Simulation summary

At the OFR2 level, BaNi₃ (R3̄m) (+2% [0001] uniaxial strain, lateral dimensions fixed) shows a theoretical band gap of 0.00 eV.
At the hybrid DFT (HSE06) level, In3AlP2As2 (R3m) shows a theoretical band gap of 1.21 eV.
According to hybrid DFT (HSE06), CuRh₂RuTa₈ (I4/mmm) (lattice fixed to that of Zr₈CuRuRh₂) has a theoretical band gap of 0.00 eV.
According to hybrid DFT (HSE06), AlBGa₃P₅ (R3m) has a theoretical band gap of 1.56 eV.
At the rev-vdW-DF2 level, Al₃Cu₂ (I4/mmm) shows a theoretical band gap of 0.00 eV.
At the DFT (r2SCAN) level, Ag4IClBr2 (I-4) shows a theoretical band gap of 1.62 eV.
At the r²SCAN+SOC level, MoS₂Te₆Ti₂W (Cm) shows a theoretical band gap of 0.00 eV.
According to TASK, O₄PTa (Cm) has a theoretical band gap of 2.42 eV.
At the hybrid DFT (HSE06) level, As₂SSeTe (P2/m) shows a theoretical band gap of 0.81 eV.
At the AM05 level, HfN₆Y₄Zr (C2/m) ((001) in-plane biaxial strain of -3.6%) shows a theoretical band gap of 0.00 eV.
At the HISS level, Ag₂PdSn (Amm2) (lattice fixed to that of Ag₂InSn) shows a theoretical band gap of 0.00 eV.
According to DD-RSH-CAM, RbBeSb (P-6m2) has a theoretical band gap of 1.50 eV.
At the hybrid DFT (HSE06) level, CFe₂NiZn (P4/mmm) shows a theoretical band gap of 0.00 eV.
According to DFT (r2SCAN), AlGa₂InP₄ (C2/m) has a theoretical band gap of 0.00 eV.
According to HSE06+D3(BJ), BiF₂S₂Sb (Pmn2₁) has a theoretical band gap of 2.37 eV.
Measurements on unstrained CdP2Si (I-42d) find a band gap of 2.2 eV. According to DD-PBE0, CdP₂Si (I4̄2d) (+0.5% axial strain in the [100] direction) has a theoretical band gap of 1.88 eV.
At the PBEsol+SOC level, AuHf₃Pt₂ (P4/mmm) shows a theoretical band gap of 0.00 eV.
According to DFT (r2SCAN), La₂Ni₂Sn (Immm) has a theoretical band gap of 0.00 eV.
At the DFT (r2SCAN) level, SrHfAu2 (P4/mmm) (on the lattice of SrHfPd2) shows a theoretical band gap of 0.00 eV.
Experiment gives CdO3Sn (perovskite) a band gap of 3.0 eV. At the DD-r²SCANH level, CdO₃Sn (R3̄c) shows a theoretical band gap of 3.41 eV.
Measurements on unstrained PdCoO2 (R-3m) find a band gap of 0 eV (a metal, no gap). According to hybrid DFT (HSE06), delafossite PdCoO2 (R-3m) (-0.75% uniaxial strain along [1-100]) has a theoretical band gap of 0.00 eV.
According to hybrid DFT (HSE06), Mg3Pt2Cu (P4/mmm) has a theoretical band gap of 0.00 eV.
According to HSE12, CoNb₂ (I4/mcm) has a theoretical band gap of 0.00 eV.
Measurements on GaO4Ta (P2/c) find a band gap of 4.61 eV (powder, diffuse reflectance). According to MN12-SX, GaO₄Ta (I4₁md) has a theoretical band gap of 4.28 eV.